First-principles data

tetragonal IrCuAl2 (space group P4/mmm, No. 123) (8 GPa) was studied in PET-MAD-S 1.6 (machine-learned potential), where its volume per atom equals 13 Å^3/atom. Within PET-OMat-S (machine-learned potential), tetragonal Nb2MoRu9 (space group P4/mmm, No. 123) (under biaxial strain of -1.5% in the (110) plane) is found to have a volume per atom of 14 Å^3/atom. Within RPBE, hexagonal nickel monoboride (space group P63/mmc, No. 194) is found to have a volume per atom of 9 Å^3/atom. Measurements on NiB (Cmcm) find a volume of 8.02 Å³/atom (diffraction). Within DFT-LDA, Si2CGe (space group P-4m2) (+2% biaxial strain in the (001) plane) is found to have a volume per atom of 15 Å^3/atom. Within PET-OMAD-S (machine-learned potential), Hg3Zn3SeTe5 (space group P3m1) (+1% biaxial strain in the (0001) plane) is found to have a volume per atom of 31 Å^3/atom. tetragonal Ca2CdSnCl8 (space group P4mm, No. 99) (4.5 GPa) was studied in PBE+D3(BJ), where its volume per atom equals 24 Å^3/atom. Within PET-MAD-S 1.6 (machine-learned potential), rhombohedral InGaO3 (space group R3c, No. 161) (under biaxial strain of -0.8% in the (11-20) plane) is found to have a volume per atom of 11 Å^3/atom. In the lab, unstrained InGaO3 (P63/mmc) shows a volume of 11.42 Å³/atom (diffraction). Sr4ZrTi3O12 (space group Pmmm) was studied in rigid-ion Morse (force field), where its volume per atom equals 13 Å^3/atom. Within rev-vdW-DF2, trigonal Ge2SbGaTe5 (space group P3m1, No. 156) (under biaxial strain of -1.5% in the (0001) plane) is found to have a volume per atom of 28 Å^3/atom. Within TPSS, cubic tin (space group Fm-3m, No. 225) is found to have a volume per atom of 27 Å^3/atom. When Sn (I41/amd) is measured, the volume is 27.06 Å³/atom (298 K, diffraction). Within PBE+D3(BJ), AlBN2 (space group P-3m1) is found to have a volume per atom of 12 Å^3/atom. monoclinic GaAlP2 (space group Cm, No. 8) was studied in GFN1-xTB (tight binding), where its volume per atom equals 22 Å^3/atom. tetragonal BaCaHf2O6 (space group P4/mmm, No. 123) was studied in DFT (PBEsol), where its volume per atom equals 14 Å^3/atom. orthorhombic PbSrTi2O6 (space group Amm2, No. 38) was studied in r2SCAN meta-GGA, where its volume per atom equals 12 Å^3/atom. Within DFT (PBEsol), hexagonal silicon carbide (space group P63/mmc, No. 194) is found to have a volume per atom of 8 Å^3/atom. In the lab, SiC (R3m) shows a volume of 10.33 Å³/atom (diffraction). Within MACE-MPA-0 (machine-learned potential), monoclinic Ta2SbAsO10 (space group Pm, No. 6) (10 GPa) is found to have a volume per atom of 13 Å^3/atom.